Fe2O4Sr (Cmc21, #36)
functional: r²SCAN
average volume per atom: 14.1 Å³ per atom
observed: Fe2O4Sr (P21/c): volume 14.32 Å³/atom (diffraction)

wurtzite gallium antimonide (P63mc, #186)
functional: r²SCAN+rVV10
enthalpy of formation: -0.20 eV atom⁻¹
observed: GaSb (ZnS type, F-43m): formation enthalpy -41.7 kJ/mol (298 K)